First-principles data

| crystal | symmetry | system | functional | remark | result | expt. |
|---|---|---|---|---|---|---|
| SiGeP2O | P21 | - | SevenNet-l3i5 (machine-learned potential) | - | atomic volume 18.3 Å^3/atom | - |
| TeSe2 | P43212 | +2% biaxial strain in the (110) plane, other dimensions held | AM05 | - | directional harmonic mean hole mass ⟨1/m_h*⟩⁻¹ 0.505 mₑ | - |
| LaRu4P12 | Im-3 | - | optB88-vdW | - | atomic volume 16.0 Å^3/atom | - |
| SrSi₆N₈ | Imm2, #44 | -1.5% uniaxial deformation along [001] | PET-OMat-S (machine-learned potential) | - | atomic volume 11.9 Å^3/atom | unstrained SrSi6N8 (Imm2): volume 11.64 Å³/atom (diffraction) |
| ordered Na₀.₆Li₀.₄F | R3̄m, #166 | +1.5% uniaxial deformation along [0001] | DFT-PBE | doubtful | directional harmonic mean hole mass ⟨1/m_h*⟩⁻¹ 2.774 mₑ | - |
| GeF₂ | P2₁2₁2₁, #19 | - | DFT-r2SCAN | - | theoretical smallest valence-to-conduction band gap at the same k-point 4.754 eV | - |
| TlSc₃ | Pm3̄m, #221 | - | DFT-r2SCAN | - | atomic volume 23.1 Å^3/atom | - |
| Sn2N2S | P63/mmc | - | DFT-PBEsol | doubtful: the cell is unstable against strain in DFT | elastic constant C11 157.7 GPa; elastic constant C12 166.9 GPa; elastic constant C13 92.07 GPa; elastic constant C33 206.4 GPa; elastic constant C44 -35.54 GPa | - |
| tetragonal scheelite NaO₄I | - | +3% biaxial (001) strain at constant perpendicular cell length | DFT-PBE | - | lowest zone-center optical phonon frequency (negative if imaginary) 71.17 cm^-1; average electronic part of the relative permittivity 2.958; polarization-averaged long-wavelength refractive index 1.720 | unstrained NaO4I (H0_4, tetragonal, I41/a): refractive index 1.705 (at 589 nm, in the basal plane) |
| rock salt CsH | - | - | PET-MAD-S 1.6 (machine-learned potential) | - | atomic volume 32.4 Å^3/atom | volume 32.40 Å³/atom (diffraction) |
| ZnPbTe₂ | I4/mcm, #140 | - | PET-MAD-S 1.6 (machine-learned potential) | - | lowest zone-center optical phonon frequency (negative if imaginary) -55.18 cm^-1 | - |
| ordered Sc₀.₅In₀.₅N | P3̄m1, #164 | - | PET-OMat-S (machine-learned potential) | - | isotropic shear modulus μ (Hill approximation) 111.1 GPa; VRH-averaged elastic modulus E 275.6 GPa; elastic constant C11 346.3 GPa; elastic constant C12 101.6 GPa; elastic constant C13 86.34 GPa; elastic constant C33 350.7 GPa | - |
| Ag₄TeO₅ | P1̄, #2 | under biaxial strain of +1% in the (010) plane | DFT-PBEsol | - | distance from Ag to its farthest first-shell neighbor 2.544 Å; strain component in the direction normal to (010) -1.081 % | - |
| HfSiO4 | Cmmm | - | DFT-PBE | - | static dielectric constant κ 24.9 | HfSiO4 (I41/amd): static permittivity 9.71 (powder, LCR meter at 1 MHz) |
| AlW₄Nb₂Ta | P4/mmm, #123 | under biaxial strain of +1.2% in the (110) plane | DFT-r2SCAN | - | atomic volume 16.8 Å^3/atom | - |
| CrFeAs2 | P-3m1 | +1.5% biaxial strain in the (0001) plane | DFT-PBE | - | strain component in the direction normal to (0001) -1.170 % | - |
| ordered Hg₀.₂₅Zn₀.₇₅S | P3m1, #156 | - | SevenNet-0 (machine-learned potential) | - | atomic volume 21.8 Å^3/atom | - |
| BiSb₃Se₂Te₄ | - | sheet, uniaxial ΔL/L_0 = +1.6% along the in-plane direction orthogonal to a shortest lattice vector | DFT-PBE | - | electron affinity (EA) 4.41 eV | - |
| SnHfSi₂O₈ | I4̄m2, #119 | under biaxial strain of -1.5% in the (001) plane | DFT-PBEsol | doubtful | E(ε) − E(0) 6.190 meV atom⁻¹ | - |
| Pb₂Co₄O₉F₂ | C2/m, #12 | - | DFT-r2SCAN | - | maximum local spin moment 2.410 μB | - |
| SnGe₃SSe₃ | Pm, #6 | +3.6% uniaxial deformation along [010] | DFT (LDA) | - | E(ε) − E(0) 5.506 meV atom⁻¹; stress along the uniaxial loading direction (positive for tension) 2.296 GPa | - |
| SnVS₂Se₂ | P3m1, #156 | - | DFT (LDA) | doubtful: it includes the strain energy of another functional's geometry | heat of formation -0.55 eV atom⁻¹ | - |
| ScAl3C3 | P63/mmc | - | HSE03 | doubtful: the step to a band edge, which was taken from another method's bands, may not hold here | theoretical smallest valence-to-conduction band gap at the same k-point 2.172 eV | - |
| ordered NaCl₀.₈Br₀.₂ | R3̄m, #166 | under biaxial strain of +2.4% in the (0001) plane | DFT-PBEsol | - | theoretical smallest valence-to-conduction band gap at the same k-point 4.197 eV | - |
| CuPt-ordered GaP₀.₅As₀.₅ | R3m, #160 | - | GFN1-xTB (tight binding) | - | atomic volume 23.2 Å^3/atom | - |
| Sc₂O₂Se | I4/mmm, #139 | - | GW (G0W0 from PBE) | - | theoretical smallest valence-to-conduction band gap at the same k-point 3.431 eV | - |
| ordered Cd₀.₂Hg₀.₈Se | I4̄m2, #119 | - | DFT-PBEsol | - | atomic volume 28.9 Å^3/atom | - |
| ordered Ta₀.₇₅Nb₀.₂₅C | Pm3̄m, #221 | under biaxial strain of +2.4% in the (001) plane | DFT-PBE | - | density 12.20 g/cm^3; average nearest-neighbor distance ⟨d_NN⟩ 2.213 Å; minimum first-shell coordination distance d_min of Ta 2.213 Å; distance from Ta to its farthest first-shell neighbor 2.293 Å; strain component in the direction normal to (001) -1.178 % | - |
| HgMg₅Te₆ | P3m1, #156 | fixed Cd₅HgTe₆ cell | HSE06@PBE | - | theoretical smallest valence-to-conduction band gap at the same k-point 1.671 eV | - |
| rock salt PbS | - | - | MS2 | - | B_0 62 GPa | bulk modulus 59.33 GPa (rock salt, single crystal, from stiffness constants) |
| LaMn4Ga8 | I4/mmm | - | PW91 | - | net spin moment 0.69 μB per atom | - |
| ordered AlTe₀.₅Se₀.₅ | R3m, #160 | - | PBE+D3(BJ) | - | B_0 28 GPa | - |